According to r²SCAN, the (001) surface of CS4Sc5 [I4/m] has a surface energy of 0.7 J/m².
According to HSE06+D3, SnAsSe [Pnna] has a volume of 27 Å³ per atom.
At the r2SCAN+rVV10 level, PbTe2 [I4/mcm] shows a theoretical band gap of 0.0 eV.
According to r²SCAN, Ag3Ga [P-6m2] has a product of λ and the phonons' mean square energy in r2SCAN of 54 meV² and a logarithmic mean energy of the phonons that couple in r2SCAN of 10.5 meV.
At the r²SCAN level, Mn2Pd5Zn [Pbam] shows a width of the hyperbolic range of photon energy of 0.00 eV, a chroma C* of 3, a lightness L* of 81.5, a redness a* of -3, a yellowness b* of -1 and a least plasma energy over polarisations of 4.34 eV.
According to r²SCAN, the (010) surface of As2InK2Li [Cmce] has a surface energy of 0.2 J/m².
According to r²SCAN, SrBiO3 [R3] has a hole mass in the heaviest direction of 32.37 mₑ, a holes' distance to the next band at their edge of 1.11 eV, a holes' least distance to the next band, among the states near their edge of 0.99 eV and a distance from the holes' edge to the other spin's of 0.00 eV.
At the r²SCAN level, Al2BaZn3 [Cmcm] shows an energy of formation of -0.2 eV per atom.
According to r2SCAN+rVV10, the (101) surface of BCu2GaS4 [I-4] has a surface energy of 0.7 J/m².
According to strained cells' levels (r2SCAN, without spin-orbit coupling), ordered Mg0.5Zn0.5S [Pna21] (temperature: 600, bands: hse06, carriers: holes, doping: 19) has a holes' deformation potential of 2.0 eV.
According to r²SCAN, stannite CuZn2GaSe4 [I-42m] has a lattice thermal conductivity in its best direction at 300 K by the Boltzmann equation in r2SCAN of 10.00 W/(m K).
According to r2SCAN+rVV10, BiIn2Te3 [P-3m1] has a net moment of 0.0 μB per atom.
According to r²SCAN, InLu2 [P63/mmc] has a volume of 26 Å³ per atom.
According to a photodiode's simulation (drift-diffusion from r2SCAN+rVV10 and HSE06, with an input set by hand), Mg2ZnTe3 [Cc] (wavelength: 355, thickness: 2000, diameter: 80, bias: 5, gap: HSE06, bands: semilocal, hole mobility: 270, shift: 0.58) (remark: with an input set by hand) has a photodiode bandwidth of 11.14 GHz, a quantum efficiency at 355 nm of 100 %, a bandwidth-efficiency product of 11.11 GHz and a saturation current density of 827.2 A/cm².
At the r²SCAN level, huntite-type Al3B4ErO12 shows a density of 4.50 g/cm³ and an energy above competing phases of -16 meV/atom.
According to G₀W₀@r2SCAN, In2SnTe [I-42d] has an electrons' onset of fast impact ionisation by G0W0 of 4.22 eV, a theoretical band gap by G0W0, as the ionisation rates use it of 0.23 eV, a holes' onset of fast impact ionisation by G0W0 of 3.3 eV and a lifetime of electrons 15 eV above the conduction bottom by G0W0 of 0.45 fs.
At the HSE06 with independent particles level, xenotime-type AsGdO4 shows a Abbe number on HSE06's bands of 58.2 and an electronic permittivity by independent particles on HSE06's bands of 3.18.
According to the Bethe-Salpeter equation for an X-ray absorption spectrum (on r2SCAN's bands), BiDy3O3 [C2/m] (remark: at one of O's 3 sites) has a cross-section at the first peak of the O K edge by the Bethe-Salpeter equation of 2.16 Mb.
At the r²SCAN level, CTiZr [Imma] shows a logarithmic mean energy of the phonons that couple in r2SCAN of 28.3 meV and a product of λ and the phonons' mean square energy in r2SCAN of 258 meV².
According to r2SCAN+rVV10, tetragonal scheelite BiVO4 [I41/a] has a volume of 13 Å³ per atom. Measurements on BiVO4 (Pbcn) find a volume of 13.46 Å³/atom (diffraction).
According to r2SCAN+rVV10, the (001) surface of CdMg2O3 [Immm] has a surface energy of 1.0 J/m².
According to r²SCAN, ordered Mg0.2Zn0.8S [P3m1] has a lattice thermal conductivity in its best direction at 300 K by the Boltzmann equation in r2SCAN of 22.89 W/(m K).
According to PBEsol, AlPSZn [R3m] has a bulk modulus of 81 GPa.
According to r²SCAN, CuTe4V2 [C2/m] (remark: the magnetic order is undecided) has a net moment of 0.5 μB per atom.